Ho3Pd4Ge4 (Immm): theory against experiment

Volume
- lab: 17.97 Å³/atom (diffraction)
- calculated, GGA-PBE: 18.79 Å³/atom
- calculated, r²SCAN: 18.39 Å³/atom